At the PET-OMat (a learned potential that was trained on PBE), at its own relaxed structure and not DFT's level, disodium octaborate [P2_1/c] shows an average volume per atom of 11.3 A^3/atom. As measured, it has a volume of 10.60 Å³/atom (diffraction).
At the r2SCAN+rVV10 level, Cu2Sb-type dimanganese antimonide shows a μ_spin(Mn) of 4.19 μ_B. As measured, Mn2Sb (P4/nmm) has an ordered moment of 2.13 μB (Cu2Sb type, for Mn, M(I) site).
At the HSE06+D3 level, RbTbSe2 [R-3m] shows an E_f of -2.03 eV atom⁻¹.
At the DD-r2SCANH with spin-orbit coupling level, Y2Mo4O15 [P2_1/c] (on the r2SCAN structure) shows a theoretical bandgap energy of 6.21 eV. Experimentally, Y2Mo4O15 (P21/c) has an optical gap of 3.5 eV (roughly, from a Tauc plot for an indirect gap, at an unstated temperature, by diffuse reflectance, on a powder).